First-principles data

| formula | symmetry | system | functional | remark | result | experimental value |
|---|---|---|---|---|---|---|
| hexagonal Li5MnN2 | P6/mmm, #191 | - | DFT (r2SCAN) | the magnetic order is undecided | net spin moment 0.00 μB per atom | - |
| monoclinic KSi3AsSe5 | Cm, #8 | - | DFT (r2SCAN) | - | mass per unit volume 3.23 g/cm^3; decomposition energy ΔEd (compound minus competing phases) 118 meV atom⁻¹; cohesive energy 3.57 eV/atom | - |
| zircon-type yttrium vanadate | - | - | hybrid DFT (HSE06) | - | calculated energy gap 4.50 eV | band gap = 3.7 eV (host lattice of activated phosphor) |
| tetragonal chromous sulfide (CrS) | P42/mmc, #131 | - | DFT (r2SCAN) | - | largest local moment 3.31 μ_B; net magnetization 0.00 T; energy of the lowest non-ferromagnetic order relative to the ferromagnetic state -28 meV per magnetic atom | CrS (C2/c): ordered moment = 3.4 μB (for Cr, 77 K) |
| tetragonal Tl2HgSnSe4 | I-42m, #121 | - | HSEsol | - | atomic volume 27.5 Å^3/atom | - |
| monoclinic SrGa2As2 | P2/m, #10 | - | DFT (r2SCAN) | - | formation energy per atom -0.79 eV/atom | - |
| cubic strontium manganese trioxide | - | double counting: following, kelvin: 600 | PBEsol+DMFT at 600 K, paramagnetic | - | Eg (DMFT, paramagnetic) 1.4 eV; largest long-time local moment (z component, paramagnetic DMFT) 2.9 μ_B; largest DMFT instantaneous on-site magnetic moment (z component) 3.13 μ_B | SrMnO3 (4H hexagonal perovskite, P63/mmc): band gap = 2.5 eV (film, UV-Vis transmission) |
| Na2Zn | I4/mmm | - | DFT (r2SCAN) | - | atomic volume 27.0 Å^3/atom | - |
| orthorhombic LiNbN2 | Pnma, #62 | - | r2SCAN+rVV10 | - | formation energy per atom -1.17 eV/atom | - |
| tetragonal Gd4SbSe3 | I4/mmm, #139 | - | the filling of voids (a learned potential's choice of filling) | - | number of F atoms inserted per formula unit 4 | - |
| K2CuAs | Cmcm | - | DFT (r2SCAN) | - | mass per unit volume 3.24 g/cm^3; decomposition energy ΔEd (compound minus competing phases) -25 meV atom⁻¹; cohesive energy 2.57 eV/atom | - |
| triclinic Mo(OH)3 | P1, #1 | - | DFT-PBE | - | atomic volume 8.2 Å^3/atom | - |
| tetragonal CeCu2Si2 | I4/mmm, #139 | - | DFT-PBE | - | formation energy per atom -0.58 eV/atom | - |
| orthorhombic Ca2PbMoO6 | Cmcm, #63 | - | DFT (r2SCAN) | - | mass per unit volume 4.48 g/cm^3; decomposition energy ΔEd (compound minus competing phases) 70 meV atom⁻¹; cohesive energy 5.44 eV/atom | - |
| tetragonal PaCuPO | P4/nmm, #129 | - | DFT (r2SCAN) | - | atomic volume 14.8 Å^3/atom | - |
| vacancy-ordered double perovskite dipotassium hexaiodoplatinate | Fm-3m, #225 | - | hybrid DFT (HSE06) | - | calculated energy gap 0.95 eV | K2PtI6 (P4/mnc): band gap = 1.36 eV (powder) |
| rhombohedral GdBiSe3 | R3m, #160 | - | r2SCAN+rVV10 | - | mass per unit volume 6.92 g/cm^3; decomposition energy ΔEd (compound minus competing phases) 54 meV atom⁻¹; cohesive energy 4.24 eV/atom | - |
| monoclinic TlCrCl3 | C2/c, #15 | - | DFT-PBE | - | atomic volume 27.8 Å^3/atom | - |
| rhombohedral TiNiBe2 | R-3m, #166 | - | DFT (r2SCAN) | - | largest local moment 0.69 μ_B; net magnetization 0.20 T; absolute value of the spin polarization at EF 18 %; energy of the lowest non-ferromagnetic order relative to the ferromagnetic state 0.0 meV per magnetic atom | - |
| antiperovskite YPd3B | - | (100)-oriented surface | DFT (r2SCAN) | perhaps lowered by a distortion | surface formation energy 1.30 J/m^2 | - |
| LiSi | I41/a | - | the RPA on formation and cohesion (on PBEsol's orbitals) | - | formation energy from exact exchange plus RPA correlation (EXX+RPA) -0.19 eV/atom; RPA cohesive energy 3.10 eV/atom | formation enthalpy = -0.19 eV per atom (at 298 K, from hydrogen sorption equilibria) |
| triclinic Hg2NiWO6 | P1, #1 | - | DFT (r2SCAN) | - | calculated direct band gap 0.29 eV | - |
| monoclinic FeSbS | P21/c, #14 | - | DFT (r2SCAN) | - | bulk elastic modulus 129 GPa | - |
| monoclinic LiCuMnS2 | P2/m, #10 | - | hybrid DFT (HSE06) | - | net spin moment 0.00 μB per atom | - |